Calculated properties

Task: estimate the PET-OMat-S (machine-learned potential) result for orthorhombic Ba$_2$Au (Amm2).
Answer: atomic volume 45.7 Å³ per atom

Q: What does TM give for monoclinic Ca$_2$CoPt$_3$ (C2/m)?
A: The atomic volume is 17.6 Å³ per atom.

Q: What does HISS give for MgPb2Sn2Se5 (R3m)?
A: The atomic volume is 26.6 Å³ per atom.

Task: estimate the rev-vdW-DF2 result for trigonal ZrPt$_3$S$_8$ (P$\bar{3}$m1).
Answer: atomic volume 19.5 Å³ per atom

Q: What does DFT-r2SCAN give for tetragonal Mo$_2$RuIr$_5$Al$_4$ (I4/mmm)?
A: The atomic volume is 13.8 Å³ per atom.

Q: What does MACE-MPA-0+D3(BJ) (machine-learned potential) give for cubic Mg$_3$NSb (Pm$\bar{3}$m) (at 15 gigapascals)?
A: The atomic volume is 14.2 Å³ per atom.

Task: estimate the DFT-PBEsol result for tetragonal ordered Hf$_{0.5}$Ti$_{0.5}$Rh$_3$ (P4/mmm).
Answer: atomic volume 14.3 Å³ per atom

Q: What does DFT-HSE06 give for Pt4AlGa3Ge4 (P-43m)?
A: The atomic volume is 17.6 Å³ per atom.

Task: estimate the MS0 result for Hf2Ir (P4/mmm).
Answer: atomic volume 18.3 Å³ per atom

Q: What does DFT-PBEsol give for Ba2CuAuO4 (P4/mmm)?
A: The atomic volume is 16.5 Å³ per atom.

Q: What does DFT-r2SCAN give for hexagonal Ta$_3$V$_2$CN$_4$ (P$\bar{6}$m2)?
A: The atomic volume is 10.1 Å³ per atom.

Task: estimate the PET-OMat-S (machine-learned potential) result for trigonal MgLaAlPb$_2$ (P3m1).
Answer: atomic volume 29.7 Å³ per atom

Q: What does PET-OMAD-S (machine-learned potential) give for Ba3As2O8 (R-3m)?
A: The atomic volume is 15.7 Å³ per atom.
When Ba3As2O8 (R-3m) is measured, the volume is 15.63 Å³/atom (diffraction).

Q: What does vdW-DF2 give for cubic Pt$_3$Cd (Pm$\bar{3}$m)?
A: The atomic volume is 18.4 Å³ per atom.

Task: estimate the DFT-PBEsol result for trigonal ordered In$_{0.25}$Al$_{0.75}$As (P3m1).
Answer: atomic volume 24.1 Å³ per atom

Q: What does DFT-r2SCAN give for Ag2FeSnS4 (Fmm2)?
A: The atomic volume is 22.8 Å³ per atom.
Measurements on Ag2FeSnS4 (I-42m) find a volume of 22.57 Å³/atom (diffraction).

Task: estimate the PET-OMat-S (machine-learned potential) result for BaAg2GeSSe3 (P1) (-1% uniaxial strain along [100]).
Answer: atomic volume 27.1 Å³ per atom

Q: What does HSE12s give for cubic ZrMnZn$_4$ (F$\bar{4}$3m) (remark: doubtful)?
A: The atomic volume is 16.6 Å³ per atom.

Task: estimate the DFT-HSE06 result for Ba (Im-3m).
Answer: atomic volume 66.8 Å³ per atom
Experimentally, Ba (Im-3m) has a volume of 62.50 Å³/atom (5 K, diffraction).

Task: estimate the MACE-MPA-0+D3(BJ) (machine-learned potential) result for monoclinic indium sulfide (C2/m).
Answer: atomic volume 26.7 Å³ per atom
Measurements on In2S3 (R-3c) find a volume of 21.83 Å³/atom (diffraction).

Task: estimate the PET-OMat-S (machine-learned potential) result for tetragonal ordered Mg$_{0.2}$Cd$_{0.8}$Te (I$\bar{4}$m2) (ε$_{biax}$ = -1% in the (001) plane).
Answer: atomic volume 35.7 Å³ per atom

Task: estimate the AM05 result for tetragonal ScZr$_3$Ge$_2$ (P$\bar{4}$m2).
Answer: atomic volume 19.4 Å³ per atom

Task: estimate the mBEEF result for wurtzite CdSe (P63mc).
Answer: atomic volume 29.3 Å³ per atom
As measured, it has a volume of 28.05 Å³/atom (diffraction).

Q: What does BLYP give for PtNi2Si4 (R-3m) (at 6 GPa)?
A: The atomic volume is 14.1 Å³ per atom.

Q: What does DFT-PBEsol give for orthorhombic ordered CGe$_{0.4}$Si$_{0.6}$ (Imm2)?
A: The atomic volume is 11.8 Å³ per atom.

Task: estimate the r²SCAN+rVV10 result for MoI3 (C2/m).
Answer: atomic volume 35.6 Å³ per atom

Task: estimate the rSCAN result for trigonal calcium antimonide (P$\bar{3}$m1) (remark: doubtful: it relaxed to a cell whose proportions differ from the given one's by over 8%).
Answer: atomic volume 34.1 Å³ per atom

Task: estimate the DFT-PBEsol result for rhombohedral FeRh$_2$In (R$\bar{3}$m) (ε$_{biax}$ = -1% in the (0001) plane) (remark: not the ground state).
Answer: atomic volume 14.5 Å³ per atom

Q: What does PET-OMAD-S (machine-learned potential) give for rhombohedral ordered GaP$_{0.4}$As$_{0.4}$Sb$_{0.2}$ (R3m)?
A: The atomic volume is 22.7 Å³ per atom.

Task: estimate the r²SCAN+D3(BJ)-ATM result for Cs2NbOF5 (I4mm).
Answer: atomic volume 21.2 Å³ per atom

Q: What does SevenNet-l3i5 (machine-learned potential) give for cubic Co$_3$Pt (Pm$\bar{3}$m)?
A: The atomic volume is 12.2 Å³ per atom.

Task: estimate the SOGGA result for monoclinic ordered CuAlSe$_{0.5}$S$_{1.5}$ (C2) (-1% [010] uniaxial strain).
Answer: atomic volume 18.6 Å³ per atom